First-principles data

[r²SCAN] Nd7Mn9O28 [Pm] (remark: 4f moments left out): net spin moment = 0.00 μB per atom
[PBEsol] PrCr2Si2C [P4/mmm]: crystal density = 6.21 g cm⁻³, DOS at the Fermi level = 0.73 per eV per atom
[r2SCAN+rVV10] (B3P4H16)(BF4) [Cm]: bulk modulus K = 12 GPa
[Eliashberg theory (on r2SCAN's linear response, with PBEsol's spin-orbit correction)] Hf2Zr2CuHg [P4/mmm], spin-orbit: if heavy: coherence length ξ of the defect-free superconductor from r2SCAN, with any correction for spin-orbit interaction = 645 nm, λ⟨ω²⟩ = 85 meV²
[r2SCAN+U] Ca3VO4 [Pm-3m]: cell volume per atom = 12.8 A^3/atom
[r²SCAN] Nb5Te4 [I4/m]: cell volume per atom = 22.2 A^3/atom; vs experimental value: volume 21.63 Å³/atom (diffraction)
[PBEsol] Y2Tc3Rh(10-10) surface [P63/mmc]: E_surf = 2.15 J/m²
[r²SCAN] TiVON [P4/mmm]: maximum on-site magnetic moment = 1.78 Bohr magnetons, μ0M = 0.00 T, magnitude of the spin polarization at the Fermi level = 0.00 %, min(E_non-FM) − EFM = -147 meV per magnetic atom
[r²SCAN] gold dioxide (AuO2) [Pnnm]: crystal density = 9.01 g cm⁻³, cohesion energy = 2.84 eV atom⁻¹
[r2SCAN+U] iron monoxide (FeO) [P42/mmc]: E_f = -1.38 eV atom⁻¹; vs experimental value: FeO (Fm-3m): formation enthalpy -272 kJ/mol
[r2SCAN+rVV10] Sb3AsO6 [R-3m], (10-17) surface: E_surf = 0.27 J/m²
[r²SCAN] VMn3 [Immm]: cell volume per atom = 14.2 A^3/atom
[AMSET without the carriers' screening of phonons (r2SCAN's bands fitted to HSE06's, with spin-orbit coupling)] ordered In0.5Ga0.5Te [Pm]: n-type carrier mobility at 600 K computed with AMSET = 123 cm²/(V s), Seebeck coefficient calculated with AMSET at 600 K and an electron concentration of 10¹⁹ cm⁻³ = -313 uV/K, AMSET electron mobility along the second-best axis at 600 K = 119 cm²/(V s), polar optical phonon scattering rate of electrons in the pure crystal at 600 K = 44.8 per ps, fraction of electron scattering due to polar phonons in the pure crystal at 600 K = 88 %, AMSET n-type conductivity at 600 K for n = 10¹⁹ cm⁻³ = 147 S/cm
[r2SCAN+rVV10] FeTe [I-4m2]: E_f = 0.09 eV atom⁻¹
[PBEsol] Re5RuB2 [Amm2]: crystal density = 18.07 g cm⁻³, DOS at the Fermi level = 0.58 per eV per atom
[HSE06] Ag3Al5Se9 [Pna21]: calculated smallest direct gap = 2.42 eV
[r2SCAN+rVV10] TlAsSe2 [Cc]: net spin moment = 0.00 μB per atom
[r²SCAN] SrAl4 [I4/mmm]: crystal density = 2.92 g cm⁻³, E_compound − E_competing phases = -68 meV per atom, cohesion energy = 3.49 eV atom⁻¹, DOS at the Fermi level = 0.25 per eV per atom; vs experimental value: density 2.948 g/cm³ (X-ray density)
[r2SCAN+rVV10] copper chromium disulfide (CuCrS2) [P3m1]: E_f = -0.75 eV atom⁻¹
[r²SCAN] TaNS(110) surface [P213]: ionization potential = 6.60 eV
[r2SCAN+rVV10] Sb2As [P-3m1]: rigidity modulus = 34 GPa, Young's modulus = 87 GPa
[r²SCAN] Ca3LaIr [P4/mmm]: crystal density = 4.07 g cm⁻³, E_compound − E_competing phases = 23 meV per atom, cohesion energy = 3.79 eV atom⁻¹, DOS at the Fermi level = 0.64 per eV per atom
[r²SCAN] Sc3Au3Sb4 [I-43d]: cell volume per atom = 22.4 A^3/atom
[r²SCAN] iron mononitride (FeN) [F-43m]: crystal density = 5.30 g cm⁻³, E_compound − E_competing phases = -106 meV per atom, cohesion energy = 4.88 eV atom⁻¹
[AMSET in r2SCAN] dicopper oxide (Cu2O) [Pn-3m], temperature: 300, carriers: electrons, doping: 19: n-type carrier mobility at room temperature computed with AMSET = 138 cm²/(V s), Seebeck coefficient calculated with AMSET at room temperature and an electron concentration of 10¹⁹ cm⁻³ = -303 uV/K, n-type PF_max at room temperature calculated with AMSET = 11.2 μW/(cm K²); vs experimental value: electron mobility 250 cm²/(V s) (cuprite)
[HSE06] SrCaZnP2 [Cmc21]: net spin moment = 0.00 μB per atom
[Boltzmann equation in r2SCAN+rVV10] Se8S [C2]: relative coherence contribution to the lattice thermal conductivity at room temperature (BTE, r2SCAN) = 8.20 %, r2SCAN Boltzmann-transport lattice thermal conductivity anisotropy (highest/lowest direction) at room temperature = 5.47, lattice contribution to the thermal conductivity along the least conducting axis at room temperature, calculated by solving the BTE with the r²SCAN functional = 0.64 W/(m·K), mean relative spectral width of the phonon modes at room temperature from Boltzmann transport theory at the r²SCAN level = 3.19 %, κl,avg (300 K, phonon BTE, r2SCAN) = 1.60 W/(m·K)
[r²SCAN] ErPd5As(112) surface [P4/mmm]: E_surf = 1.35 J/m²
[r²SCAN] Zn2AuGaSe4 [I-42m]: bulk modulus K = 66 GPa
[r2SCAN+rVV10] Na9CoSi6O18 [R-3]: cell volume per atom = 11.2 A^3/atom
[r2SCAN+U] rhombohedral bismuth iron oxide(0001) surface: E_surf = 1.06 J/m²
[anisotropic Eliashberg theory in r2SCAN] MgPdAs [I4/mmm]: superconducting transition temperature from anisotropic Eliashberg theory with the r2SCAN functional = 0.0 K